DFT results

Crystal	Symmetry	System	expt.	Method	Remark	Result
TiMnNiAl	F-43m	-	-	HSE06	doubtful: it includes the strain energy of another functional's geometry	ΔEf -0.18 eV per atom
Al4 As3 Sb1	P3m1	-	-	PET-OMat-S (machine-learned potential)	-	ΔEf -0.37 eV per atom
Au5 Mn1	P-62m	at 6 GPa	-	MACE-MPA-0 (machine-learned potential)	-	lowest optical phonon frequency at Γ (imaginary shown as negative) 52.17 cm-1
La3 S1 Te2	P-3m1	at 6 GPa	-	r²SCAN	-	atomic volume 28.8 Å³ per atom
Mo1 O6 Zn3	R-3	-	-	r²SCAN	-	lowest optical phonon frequency at Γ (imaginary shown as negative) -110.0 cm-1
fluorite-type SrCl2	Fm-3m	-	band gap = 7.5 eV (Cl K and L2)	LDA+SOC	-	theoretical direct band gap 5.147 eV
Sn2 Ti1 Zr5	I4/mmm	+3% shear strain between [001] and [110]	-	TM	-	density of states within about 0.2 eV of the Fermi energy 1.231 states/eV per atom; E_strain 4.672 meV/atom; shearing stress 2.461 GPa
Ba4 Bi5 Zn1	C2/m	-	-	GGA-PBEsol	-	ΔEf -0.73 eV per atom
Ba1 Si1 Sr1	F-43m	-	-	PET-OMat-S (machine-learned potential)	without LO-TO splitting	highest-frequency Γ mode without LO–TO splitting 167 cm-1
Rh2 Sc3	P-3m1	-	-	mBEEF	-	atomic volume 19.6 Å³ per atom
Bi2 Br1 O4 Tm1	P4/mmm	-	-	GGA-PBEsol	-	ΔEf -1.98 eV per atom
CaMn2P2	P-3m1	-	-	LDA	-	net magnetic moment μ 0.70 Bohr magnetons per atom
Cu2 S3 Sn1	Imm2	-1% biaxial strain in the (001) plane	unstrained Cu2 S3 Sn1 (Cc): volume = 20.11 Å³/atom (diffraction)	GGA-PBEsol	-	atomic volume 19.4 Å³ per atom
C14 Be₂V	-	-	-	r²SCAN	-	phonon-limited basal-plane resistivity at 300 K 33.12 μΩ·cm; c-axis ρe-ph at 300 K 18.91 μΩ·cm; λ 0.176; 300 K electron mean free path 8.688 nm
Be1 Cu2 S3 Se1 Sn1	P1	-	-	r²SCAN	-	ΔEf -0.60 eV per atom
Bi1 La1 Rb2 S4	P2/m	-	-	r²SCAN+D4	-	atomic volume 29.5 Å³ per atom
BaSrSe2O6	R-3	-	-	SevenNet-0+D3(BJ) (machine-learned potential)	-	atomic volume 18.2 Å³ per atom
Cd1 F6 Si1	R-3	+2% biaxial strain in the (10-10) plane, other dimensions held	-	DD-PBE0	-	theoretical VBM–CBM gap 11.49 eV
Cd1 O2 Zn1	P4/mmm	+3.6% uniaxial strain along [001], other dimensions held	-	r²SCAN	-	avg. NN distance rNN 2.264 angstrom; shortest Zn–X distance (X in the first shell) 2.264 angstrom; distance from Zn to its farthest first-shell neighbor 2.339 angstrom
Ag1 Na2 Rb1 S1 Se1	Imm2	-	-	HSE06	-	ΔEf -0.78 eV per atom
Ni1 Sc1 Zn4	P-6m2	-	-	LDA	-	atomic volume 13.9 Å³ per atom
Cu1 N1 Ti2 Zr1	P4/mmm	-	-	LDA	-	atomic volume 14.0 Å³ per atom
InGaO3	Pcca	on the lattice of BiGaO3	unstrained InGaO3 (β-Ga2O3 type, C2/m): band gap = 3.3 eV (approximate)	r²SCAN+D3(BJ)-ATM	-	theoretical direct band gap 1.363 eV
Mg6TiNb2Pb3	C2/m	-	-	GGA-PBEsol	-	density of states within about 0.4 eV of the Fermi energy 0.699 states/eV per atom; polycrystalline shear modulus in the Voigt-Reuss-Hill approximation 44.94 GPa; Hill Young's modulus EH 112.5 GPa; max. Γ phonon freq. (computed cell) 294.7 cm-1; ΔE_mix vs. P4/mmm Mg₂TiPb and P4/mmm Mg₂NbPb -2.619 meV/atom; Poisson's ratio from the Hill-averaged bulk and shear moduli 0.252